BLYP run on SnGeSb2Te5 (Cm), -1% biaxial strain in the (010) plane (remark: doubtful: the gap is so narrow that the bands may be crossed or inverted) finished: calculated smallest direct gap = 0.200 eV
PET-MAD-S 1.6 (machine-learned potential) run on rhombohedral SnZnSe2 (R-3m) finished: elastic constant C44 = 25.35 GPa, Poisson's ratio (Hill average) = 0.339, longitudinal speed of sound in a polycrystal = 3.866 km/s, transverse speed of sound in a polycrystal = 1.910 km/s, elastic Debye temperature = 225.6 K
PBEsol run on PbSb2O6-type CaSb2O6, uniaxial strain ∥ [1-100]: +2.25% finished: mean transverse strain = -0.788 %
LDA run on monoclinic Ti2NbVO8 (C2/m) finished: density of states within about 0.4 eV of the Fermi level = 0.402 states/eV per atom, spin polarisation near the Fermi level = 65.71 %, largest spin moment on one atom = 1.204 μB
CHGNet 0.3.0 (machine-learned potential) run on rhombohedral Ga2O3 (R-3), at the lattice parameters of Al2O3 finished: bulk modulus = 304 GPa [lab value: unstrained Ga2O3 (C2/m): bulk modulus 182.6 GPa (single crystal, resonant ultrasound spectroscopy)]
PET-OMAD-S (machine-learned potential) run on tetragonal ordered PbS0.25Se0.75 (I4/mmm) finished: volume = 27.8 Å³ per atom
MACE-MPA-0 (machine-learned potential) run on rhombohedral LiPt2CuO6 (R32) finished: elastic constant C44 = 62.54 GPa, Poisson's ratio (Hill average) = 0.364, longitudinal speed of sound in a polycrystal = 5.036 km/s, transverse speed of sound in a polycrystal = 2.330 km/s, elastic Debye temperature = 356.5 K
MACE-MPA-0 (machine-learned potential) run on monoclinic CoPtNi2 (C2/m) finished: shear modulus (Hill average) = 99.04 GPa, Young's modulus (Hill average) = 257.9 GPa, Poisson's ratio (Hill average) = 0.302, longitudinal speed of sound in a polycrystal = 5.282 km/s, transverse speed of sound in a polycrystal = 2.813 km/s, elastic Debye temperature = 405.2 K
PET-OMAD-S (machine-learned potential) run on orthorhombic ordered Ta0.25Nb0.75Bi (Pmm2) finished: shear modulus (Hill average) = 42.34 GPa, Young's modulus (Hill average) = 113.0 GPa, Poisson's ratio (Hill average) = 0.335, longitudinal speed of sound in a polycrystal = 3.769 km/s, transverse speed of sound in a polycrystal = 1.879 km/s, elastic Debye temperature = 222.6 K
PET-OMAD-S (machine-learned potential) run on tetragonal ordered CsSnCl1.5Br1.5 (P-4m2) finished: volume = 35.8 Å³ per atom
PBE run on Zn4Se3S (Pm-3m) finished: volume = 18.7 Å³ per atom
PW91 run on ScGaN2 (P3m1) finished: calculated band gap = 2.04 eV
rigid-ion Morse (force field) run on t-ZrO2, uniaxial strain ∥ [001]: -1% (remark: doubtful) finished: volume = 10.9 Å³ per atom [lab value: unstrained ZrO2 (P42/nmc): volume 11.16 Å³/atom (diffraction)]
WC run on tetragonal BaPbHf2O6 (P4/mmm) finished: volume = 14.1 Å³ per atom
PBE run on cubic ordered Al0.75Ga0.25P (P-43m) finished: volume = 20.9 Å³ per atom
PBEsol run on cubic Os3Ga (Fm-3m) finished: density of states within about 0.2 eV of the Fermi level = 1.020 states/eV per atom, mean Fermi velocity = 2.859 10⁵ m/s
PW91 run on Pb2ZrTiO6 (I4mm) finished: calculated band gap = 2.09 eV
optB88-vdW run on hexagonal ordered Ta0.5Nb0.5N (P-6m2), uniaxial strain ∥ [0001]: +2% finished: density of states within about 0.2 eV of the Fermi level = 0.054 states/eV per atom, energy relative to the unstrained cell = 9.570 meV/atom, uniaxial stress, positive in tension = 14.12 GPa
PBEsol run on Na2NiO2 (Immm), +3% uniaxial strain along [100] finished: calculated smallest direct gap = 0.977 eV
GFN1-xTB (tight binding) run on trigonal B2NAs (P-3m1) finished: density of states within about 0.2 eV of the Fermi level = 0.265 states/eV per atom, mean Fermi velocity = 7.770 10⁵ m/s
PBE run on orthorhombic ordered Ta0.5Nb0.5Al3 (Cmmm), ε_biax = -2.25% in the (010) plane finished: density of states within about 0.2 eV of the Fermi level = 0.134 states/eV per atom
MACE-MPA-0 (machine-learned potential) run on orthorhombic SrSnO3 (Imma), external pressure of 7.5 GPa finished: enthalpy relative to the Pm-3m structure = -46.81 meV/atom
HSE06@PBE run on trigonal CaZn3S4 (P3m1) finished: calculated smallest direct gap = 3.157 eV
PBEsol run on monoclinic TiW3 (C2/m), uniaxial strain ∥ [010]: -1% finished: density of states within about 0.2 eV of the Fermi level = 0.670 states/eV per atom, energy relative to the unstrained cell = 1.289 meV/atom, uniaxial stress, positive in tension = -2.796 GPa
LDA run on rhombohedral ordered Cd0.5Zn0.5Te (R3m) finished: shear modulus (Hill average) = 19.20 GPa, Young's modulus (Hill average) = 51.02 GPa, elastic constant C11 = 77.96 GPa, elastic constant C12 = 35.36 GPa, elastic constant C13 = 32.99 GPa
PBE0@PBE run on monoclinic ordered Mg0.375Zn0.625O (Pm) finished: calculated band gap = 4.01 eV
PBE+D3(BJ) run on CdZn5Te6 (Amm2) finished: density = 5.396 g/cm³, mean distance to the nearest neighbour = 2.561 Å, lattice constant a = 7.157 Å, lattice constant b = 4.469 Å, lattice constant c = 23.19 Å, mean distance from the Te site to its first shell of neighbours = 2.566 Å
r2SCAN run on tetragonal SnWO5 (I4mm), external pressure of 3 GPa finished: volume = 18.0 Å³ per atom
PBE+U run on Gd3In4Si (I4/mcm) finished: energy of formation = -0.47 eV per atom
MS2 run on tetragonal ordered Hf0.5Zr0.5N (P4/mmm), ε_biax = +2% in the (001) plane finished: calculated band gap = 0.00 eV
r2SCAN run on GeC (R-3m), on the lattice of SiC finished: calculated smallest direct gap = 2.359 eV
PET-OMat-S (machine-learned potential) run on orthorhombic Pd3Au3Sn2 (Pmm2), (001) plane strained biaxially by -2.4%, remaining dimensions unchanged finished: energy relative to the unstrained cell = 18.53 meV/atom, mean in-plane stress, positive in tension = -7.347 GPa